Simulation summary

* InAl2P2As (I-4m2): PET-OMat-S+D3(BJ) (machine-learned potential) c44 49.65 GPa, ν (Hill average) 0.287, empirical Vickers hardness estimate 5.648 GPa, longitudinal sound speed in the polycrystalline material 5.802 km s⁻¹, polycrystalline transverse sound velocity 3.169 km s⁻¹, Debye temperature (elastic) 371.5 K
* Se₂Si (P4₁2₁2, no. 92): PET-OMAD-S (machine-learned potential) c44 26.01 GPa, ν (Hill average) 0.153, longitudinal sound speed in the polycrystalline material 3.103 km s⁻¹, polycrystalline transverse sound velocity 1.986 km s⁻¹, Debye temperature (elastic) 221.7 K
* SeSiTi (P4/nmm, no. 129): LDA c44 102.2 GPa, ν (Hill average) 0.207, longitudinal sound speed in the polycrystalline material 6.901 km s⁻¹, polycrystalline transverse sound velocity 4.196 km s⁻¹, Debye temperature (elastic) 555.1 K
* rock-salt ZrC (Fm-3m): PBE c44 153.6 GPa, ν (Hill average) 0.205, longitudinal sound speed in the polycrystalline material 8.190 km s⁻¹, polycrystalline transverse sound velocity 4.988 km s⁻¹, Debye temperature (elastic) 696.8 K [measured: C44 = 159.3 GPa (cubic, single crystal, 298 K), Poisson's ratio = 0.19 (cubic), longitudinal speed of sound = 8.24 km/s (298 K), Debye temperature = 690 K (NaCl type, from elastic constants)]
* chalcopyrite CuGaSe₂: PET-OMAD-S (machine-learned potential) c44 38.40 GPa, ν (Hill average) 0.319, longitudinal sound speed in the polycrystalline material 4.289 km s⁻¹, polycrystalline transverse sound velocity 2.209 km s⁻¹, Debye temperature (elastic) 264.9 K [measured: Debye temperature = 275 K (chalcopyrite)]
* Ir₂PtRh (P4mm, no. 99): PET-MAD-S 1.6 (machine-learned potential) c44 158.1 GPa, ν (Hill average) 0.264, longitudinal sound speed in the polycrystalline material 4.791 km s⁻¹, polycrystalline transverse sound velocity 2.714 km s⁻¹, Debye temperature (elastic) 369.4 K
* Mo2AsP (P-6m2): PET-OMAD-S (machine-learned potential) c44 147.3 GPa, ν (Hill average) 0.278, longitudinal sound speed in the polycrystalline material 6.393 km s⁻¹, polycrystalline transverse sound velocity 3.543 km s⁻¹, Debye temperature (elastic) 477.8 K
* PtRuSi₂Ti (I4̄m2, no. 119): PET-OMat-S (machine-learned potential) c44 41.54 GPa, ν (Hill average) 0.343, longitudinal sound speed in the polycrystalline material 5.554 km s⁻¹, polycrystalline transverse sound velocity 2.716 km s⁻¹, Debye temperature (elastic) 365.4 K
* GeHfNi (F4̄3m, no. 216): PBEsol c44 93.89 GPa, ν (Hill average) 0.260, longitudinal sound speed in the polycrystalline material 5.137 km s⁻¹, polycrystalline transverse sound velocity 2.925 km s⁻¹, Debye temperature (elastic) 383.1 K
* alpha-B₂Mo, pressurized to 10 GPa: PET-OMAD-S (machine-learned potential) c44 186.4 GPa, ν (Hill average) 0.242, longitudinal sound speed in the polycrystalline material 8.222 km s⁻¹, polycrystalline transverse sound velocity 4.797 km s⁻¹, Debye temperature (elastic) 782.2 K [measured: B2Mo (phase not stated) at ambient pressure: Debye temperature = 534 K (calorimetric, low-temperature heat capacity)]
* GaPt₃ (I4/mcm, no. 140): PET-OMAD-S (machine-learned potential) c44 83.82 GPa, ν (Hill average) 0.368, longitudinal sound speed in the polycrystalline material 4.079 km s⁻¹, polycrystalline transverse sound velocity 1.866 km s⁻¹, Debye temperature (elastic) 255.4 K
* Sn3Se2Te (P-3m1): LDA c44 53.38 GPa, ν (Hill average) 0.267, longitudinal sound speed in the polycrystalline material 3.874 km s⁻¹, polycrystalline transverse sound velocity 2.185 km s⁻¹, Debye temperature (elastic) 241.1 K
* zinc-blende SZn, pressurized to 9 GPa: PBEsol c44 46.98 GPa, ν (Hill average) 0.375, longitudinal sound speed in the polycrystalline material 5.893 km s⁻¹, polycrystalline transverse sound velocity 2.633 km s⁻¹, Debye temperature (elastic) 340.8 K [measured: SZn (F-43m) at ambient pressure: transverse speed of sound = 2.776 km/s (295 K, Voigt-Reuss-Hill average of measured elastic constants); SZn (cubic SZn structure, F-43m) at ambient pressure: C44 = 46.2 GPa; SZn (cubic, F-43m) at ambient pressure: Debye temperature = 315 K (300 K); SZn (sphalerite, F-43m) at ambient pressure: Poisson's ratio = 0.29 (CVD material), longitudinal speed of sound = 5.38 km/s (isotropic polycrystal average)]
* ZrCu2Zn (Fm-3m): PBEsol c44 64.57 GPa, ν (Hill average) 0.350, longitudinal sound speed in the polycrystalline material 4.946 km s⁻¹, polycrystalline transverse sound velocity 2.377 km s⁻¹, Debye temperature (elastic) 327.1 K
* Al₂AsGaP₂ (I4̄m2, no. 119): PET-MAD-S 1.6 (machine-learned potential) c44 59.12 GPa, ν (Hill average) 0.246, empirical Vickers hardness estimate 6.865 GPa, longitudinal sound speed in the polycrystalline material 6.299 km s⁻¹, polycrystalline transverse sound velocity 3.656 km s⁻¹, Debye temperature (elastic) 436.4 K
* Nb₂TaTi (P4mm, no. 99): MACE-MPA-0 (machine-learned potential) c44 6.83 GPa, ν (Hill average) 0.456, longitudinal sound speed in the polycrystalline material 3.970 km s⁻¹, polycrystalline transverse sound velocity 1.128 km s⁻¹, Debye temperature (elastic) 146.2 K